Calculated properties

- Co$_{3}$V (P6$_{3}$/mmc), (0001) biaxial strain, ε = +3%: HSE06 calculated E$_{gap}$ 0.00 eV
- GeOPt (Pca2$_{1}$): HLE17 calculated E$_{gap}$ 0.98 eV
- SeTeZr (P2$_{1}$/m), 8 GPa: r²SCAN+D3(BJ) V/N 24.0 A^3/atom
- Lu2ZnNi2 (Immm): optPBE-vdW E$_{form}$ -0.52 eV per atom
- Al$_{3}$CoCu$_{2}$Sc$_{3}$ (P-62m): MS-B86bl electronic density of states near the Fermi level (within about 0.2 eV) 0.882 states/eV per atom
- As$_{2}$BIn$_{2}$Sb (Imm2): OFR2 electronic density of states near the Fermi level (within about 0.2 eV) 0.126 states/eV per atom
- BaCu$_{3}$Si (P4/nmm): PBEsol bulk modulus B 75 GPa
- CoNi$_{2}$Ru (Imm2): r²SCAN total magnetic moment per atom 1.02 μB per atom
- C14H8AgP6O2 (P-1), at 3 GPa: rVV10 electronic density of states near the Fermi level (within about 0.4 eV) 0.101 states/eV per atom
- C5H6N2O5 (P-1): MGGAC (remark: doubtful) CBM effective mass 6.08 m₀
- B$_{4}$HgO$_{7}$ (Cmcm): MS1 E$_{form}$ -2.05 eV per atom
- MoSe$_{3}$Te$_{3}$W$_{2}$ (P3m1), 4 GPa: optB88-vdW electronic density of states near the Fermi level (within about 0.2 eV) 0.367 states/eV per atom
- BiIn (Fm-3m): r²SCAN density ρ 8.761 g/cm^3, mean nearest-neighbour distance 3.131 Å, lattice constant a 6.261 Å, mean Bi-site bond distance (CN = 6) 3.131 Å
- C24H18N6 (P-1): PET-OMAD-S+D3(BJ) (machine-learned potential) V/N 9.7 A^3/atom [observed: volume = 10.20 Å³/atom (298 K, diffraction)]
- MgMoN2 (P63/mmc), -1.5% biaxial strain in the (0001) plane: GW (G0W0 from PBEsol) calculated E$_{gap}$ 1.44 eV
- MnFe5Co6 (Cmmm): SevenNet-0 (machine-learned potential) (remark: doubtful: it relaxed to a cell whose proportions differ from the given one's by over 8%; without LO-TO splitting) highest phonon wavenumber at q = 0 (without LO–TO splitting) 228 1/cm